First-principles data

compound	symmetry	system	functional	remark	result	experimental value
BaPtGa	P6̄m2, no. 187	-	r2SCAN meta-GGA	-	formation enthalpy -0.83 eV atom⁻¹	-
SrMgAl3	I-4m2	-	r2SCAN meta-GGA	-	a 4.476 Å; cell length c 11.77 Å; mass per unit volume 2.717 g/cc; average distance from each atom to its closest neighbor 2.839 Å	-
CaScPt₂Zn	I4̄m2, no. 119	-	HISS	-	mean atomic volume 20.4 A^3/atom	-
Ag₂ZnGeS₄	I4̄2m, no. 121	-	HSE06 hybrid DFT	-	mean atomic volume 21.7 A^3/atom	-
alpha-V₂O₅	-	-	PBE0	-	calculated direct gap Eg,dir 4.507 eV	smallest direct gap 2.3 eV (powder, diffuse reflectance)
Cd₂HgZnS₄	R3m, no. 160	-	HSE06 hybrid DFT	-	a 4.082 Å; cell length c 40.21 Å; mass per unit volume 5.314 g/cc; average distance from each atom to its closest neighbor 2.473 Å; shortest Cd–X distance (X in the first shell) 2.526 Å; distance from Cd to its farthest first-shell neighbor 2.546 Å	-
HfZrS2Te2	Cm	+1% biaxial strain in the (100) plane	r²SCAN+D3(BJ)	-	mean atomic volume 27.5 A^3/atom	-
B₂AsN	P4̄m2, no. 115	-	GFN1-xTB (tight binding)	-	lowest ω_opt(Γ) (< 0 if imaginary) 310.6 1/cm	-
Ti₂Ge	I4/mcm, no. 140	-	r2SCAN meta-GGA	-	ρ × λ parallel to the c axis 10.48 10⁻¹⁶ Ω m²; ΔE relative to P6̄2m 60.19 meV/atom	-
Mn₂AlB₂ MAB phase	Cmmm, no. 65	biaxial ε∥ = +3%, (001) plane	HSE06 hybrid DFT	doubtful: it relaxed to a cell whose proportions differ from the given one's by over 8%	calculated bandgap energy 0.00 eV	unstrained Mn2AlB2 (Cmmm): band gap 0 eV (metallic, no gap)
MnBeZn2O4	I-42m	-0.8% uniaxial strain along [110]	r2SCAN meta-GGA	-	lowest ω_opt(Γ) (< 0 if imaginary) 142.8 1/cm	-
ZrNi₃	Fmmm, no. 69	-	r2SCAN meta-GGA	-	mean atomic volume 12.9 A^3/atom	ZrNi3 (P63/mmc): volume 13.27 Å³/atom (diffraction)